## orthorhombic Cu2MnS4Zr (space group Fmm2), neutral copper-site vacancy, periodic cell with 32 atoms
HSE06 hybrid DFT results
remark: doubtful: the run may have ended in a false, metastable or unconverged electronic or spin state
theoretical largest energy gap near the Fermi level: 2.292 eV
M_tot per cell: 0.000 μ_B

## monoclinic ClN3Pb (space group P21/m), neutral nitrogen-site vacancy (site 3 of 3), periodic cell with 40 atoms
GGA-PBEsol results
theoretical largest energy gap near the Fermi level: 2.402 eV
theoretical HOMO-LUMO gap: 0.000 eV

## trigonal O8Si2Sr3V (space group P-3m1)
BEEF-vdW results
theoretical largest energy gap near the Fermi level: 1.630 eV
theoretical HOMO-LUMO gap: 1.630 eV

## monoclinic yttrium oxide, cadmium substitutional on yttrium (site 1 of 3), 1-in-18 replacement
HSE06 hybrid DFT results
theoretical largest energy gap near the Fermi level: 4.812 eV
theoretical HOMO-LUMO gap: 0.373 eV
M_tot per cell: 1 μ_B
maximum site-projected spin moment: 0.295 μ_B
measured: undoped Y2O3 (Ia-3): band gap 5.6 eV (approximate value)

## monoclinic As2FeO6Sr2 (space group C2/m)
HISS results
remark: doubtful
theoretical largest energy gap near the Fermi level: 4.212 eV

## tetragonal FeIn7P8 (space group P-4m2), two widely spaced dopants
HSE12 results
theoretical largest energy gap near the Fermi level: 1.270 eV
theoretical HOMO-LUMO gap: 1.270 eV
M_tot per cell: 10 μ_B
maximum site-projected spin moment: 3.933 μ_B

## rhombohedral InGaZnO4 (IGZO) (space group R3m), gold substitutional on gallium, 1-in-4 replacement
HSE06 hybrid DFT results
theoretical largest energy gap near the Fermi level: 2.889 eV
theoretical HOMO-LUMO gap: 2.889 eV
measured: undoped InGaZnO4 (phase not stated): band gap 3.4 eV

## orthorhombic AlN8Sc7 (space group Pmmm)
DD-PBE0 results
theoretical largest energy gap near the Fermi level: 0.766 eV
theoretical HOMO-LUMO gap: 0.766 eV

## orthorhombic Ge2HfO8Sn (space group Imm2)
HSE06 hybrid DFT results
theoretical largest energy gap near the Fermi level: 3.474 eV
theoretical HOMO-LUMO gap: 3.474 eV

## triclinic Al5As4Ga3P4 (space group P1), tin substitutional on gallium (site 3 of 3), 1-in-6 replacement
HSE06 hybrid DFT results
theoretical largest energy gap near the Fermi level: 1.799 eV
theoretical HOMO-LUMO gap: 0.000 eV

## trigonal S10Sn4Ti (space group P-3m1)
HSE06+D3(BJ) results
theoretical largest energy gap near the Fermi level: 1.240 eV
theoretical HOMO-LUMO gap: 1.240 eV

## Ag3NO3Se (space group R3c)
HSE06 hybrid DFT results
theoretical largest energy gap near the Fermi level: 1.863 eV
theoretical HOMO-LUMO gap: 1.863 eV

## Mg2SiO4 (space group Fd-3m), Lu substituting for Mg, 1 in 8
r2SCAN meta-GGA results
theoretical largest energy gap near the Fermi level: 3.690 eV
theoretical HOMO-LUMO gap: 0.193 eV
measured: undoped Mg2SiO4 (forsterite, Pnma): band gap 8.7 eV (300 K, normal-incidence specular reflectance)

## Sr2ZnS3 (space group Pnma), Bi substituting for Zn, 1 in 8
HSE06 hybrid DFT results
theoretical largest energy gap near the Fermi level: 1.893 eV
theoretical HOMO-LUMO gap: 0.000 eV

## cubic Cs2H6InNa (space group Fm-3m), neutral copper interstitial defect, periodic cell with 40 atoms
HSE06 hybrid DFT results
theoretical largest energy gap near the Fermi level: 1.649 eV
theoretical HOMO-LUMO gap: 0.000 eV

## TaNbO5 (space group Cc)
HISS results
theoretical largest energy gap near the Fermi level: 5.178 eV
theoretical HOMO-LUMO gap: 5.178 eV

## W5S7Se3 (space group Cm), Br substituting for Se (site 3 of 3), 1 in 9
optB88-vdW results
theoretical largest energy gap near the Fermi level: 0.878 eV
theoretical HOMO-LUMO gap: 0.000 eV
measured: WS1.4Se0.6 (alloy, P63/mmc): optical gap 1.81 eV (1 layer, micro-photoluminescence peak)

## 1T-titanium disulfide (space group P-3m1), tin substitutional on sulfur, 1-in-18 replacement
HSE06 hybrid DFT results
theoretical largest energy gap near the Fermi level: 0.409 eV
theoretical HOMO-LUMO gap: 0.000 eV
measured: undoped TiS2 (P-3m1): band gap 0.2 eV (approximate, degenerate semiconductor)

## pyrochlore indium germanate
B3LYP results
theoretical largest energy gap near the Fermi level: 3.136 eV
theoretical HOMO-LUMO gap: 3.136 eV
measured: In2Ge2O7 (C2/m): band gap 4.43 eV

## tetragonal Ga3In4Sb7 (space group I-4m2), zinc substitutional on gallium (site 2 of 2), 1-in-6 replacement
HSE06 hybrid DFT results
theoretical largest energy gap near the Fermi level: 0.377 eV
theoretical HOMO-LUMO gap: 0.000 eV

## rhombohedral B2MnO6Sr (space group R-3), sulfur substitutional on oxygen, 1-in-24 replacement
HISS results
theoretical largest energy gap near the Fermi level: 3.114 eV
theoretical HOMO-LUMO gap: 3.114 eV
M_tot per cell: 12 μ_B
maximum site-projected spin moment: 2.890 μ_B

## tetragonal Cu2MgSnTe4 (space group I-42m)
PBEsol+U results
remark: doubtful
theoretical largest energy gap near the Fermi level: 0.355 eV

## ZrSnS4 (space group P21), Sc substituting for Zr, 1 in 4
r2SCAN meta-GGA results
theoretical largest energy gap near the Fermi level: 1.078 eV
theoretical HOMO-LUMO gap: 0.000 eV

## tetragonal CdTe5Zn4 (space group I-4), neutral zinc-site vacancy, periodic cell with 30 atoms
HSE06 hybrid DFT results
theoretical largest energy gap near the Fermi level: 1.971 eV
theoretical HOMO-LUMO gap: 0.000 eV